First-principles data

tetragonal Mn2As (space group P4/nmm)
functional: DFT-r2SCAN
mean atomic volume: 15.7 Å³/atom
lab value: volume = 14.86 Å³/atom (diffraction)

monoclinic Nb12K5O32 (space group P2/m)
functional: DFT-r2SCAN
mean atomic volume: 15.1 Å³/atom

tetragonal Fe5Ge2As2 (space group P42/m)
functional: DFT-r2SCAN
mean atomic volume: 14.2 Å³/atom

monoclinic Ta2FeMn3N6 (space group P21)
functional: DFT-r2SCAN
mean atomic volume: 12.7 Å³/atom

trigonal MgBa2H6 (space group P-3m1)
functional: r2SCAN+rVV10
mean atomic volume: 13.9 Å³/atom

tetragonal Sc4AsS4 (space group I4/m)
functional: DFT-r2SCAN
mean atomic volume: 20.2 Å³/atom

GdRuO4 (space group C2/c)
functional: DFT-r2SCAN
mean atomic volume: 12.3 Å³/atom

orthorhombic Ge3I4Br2 (space group Fdd2)
functional: r2SCAN+rVV10
mean atomic volume: 34.6 Å³/atom

NaCu2Ta4O12 (space group P-4m2)
functional: DFT-r2SCAN
mean atomic volume: 11.4 Å³/atom

orthorhombic ScOF (space group Pmmn)
functional: r2SCAN+rVV10
mean atomic volume: 11.5 Å³/atom
lab value: ScOF (P21/c): volume = 11.46 Å³/atom (diffraction)

cubic WYN3 (space group Ia-3)
functional: DFT-r2SCAN
mean atomic volume: 13.4 Å³/atom

triclinic GaZn8Ge7N16 (space group P1)
functional: DFT-r2SCAN
mean atomic volume: 11.4 Å³/atom

tetragonal Pb2Tl2Cu (space group P4bm)
functional: DFT-r2SCAN
mean atomic volume: 26.8 Å³/atom

hexagonal Ta4AgS8 (space group P63/mmc)
functional: DFT-r2SCAN
mean atomic volume: 20.0 Å³/atom

hexagonal ordered Mg0.75Zn0.25O (space group P63mc)
functional: DFT-HSE06
mean atomic volume: 11.8 Å³/atom

Pb3Ir4O14 (space group R-3m)
functional: DFT-r2SCAN
mean atomic volume: 12.4 Å³/atom